Simulation summary

## FeCrW2N4 (space group P21/m)
hybrid DFT (HSE06) results
calculated energy band gap: 0.0 eV

## MgInAl2As3Se (space group Pmm2, orthorhombic)
hybrid DFT (HSE06) results
calculated energy band gap: 1.8 eV

## MnGe5Te6Se (space group R3m, rhombohedral)
DFT (r2SCAN) results
calculated energy band gap: 0.0 eV

## Ga4SnSb2Se (space group I-42m)
hybrid DFT (HSE06) results
calculated energy band gap: 0.7 eV

## MgTiAs2O8 (space group Cmm2, orthorhombic)
DFT (r2SCAN) results
calculated energy band gap: 1.6 eV

## SiN (space group Pbca)
r²SCANh results
calculated energy band gap: 3.3 eV

## V4P7 (space group P-42m, tetragonal)
DFT (r2SCAN) results
calculated energy band gap: 0.0 eV

## rock-salt CaTe (space group Fm-3m, cubic)
an optimally tuned hybrid with spin-orbit coupling results
calculated energy band gap: 2.7 eV
experimental value: optical gap = 4.1 eV

## SnSe2 (space group I-42d)
r²SCANh results
calculated energy band gap: 2.3 eV
experimental value: SnSe2 (CdI2 type (C6), P-3m1): band gap = 1.0 eV (indirect)

## LaBi2Te4I (space group P3m1, trigonal)
hybrid DFT (HSE06) results
calculated energy band gap: 1.4 eV

## Bi2In4S9 (space group P21/m)
hybrid DFT (HSE06) results
calculated energy band gap: 2.5 eV

## NaZn2InTe4 (space group I-42m, tetragonal)
an optimally tuned hybrid with spin-orbit coupling results
calculated energy band gap: 2.0 eV

## WOF2 (space group I4/m, tetragonal)
r²SCAN+U results
calculated energy band gap: 1.7 eV

## Hf2IrCuSn2 (space group I-42d, tetragonal)
hybrid DFT (HSE06) results
calculated energy band gap: 0.3 eV

## Al4SiO8 (space group C2/m, monoclinic)
hybrid DFT (HSE06) results
calculated energy band gap: 6.6 eV
experimental value: Al4SiO8 (mullite, Pbam): band gap = 7.7 eV (single crystal, electron energy loss)

## ZnIn2SnAs4 (space group I-4, tetragonal)
hybrid DFT (HSE06) results
calculated energy band gap: 0.6 eV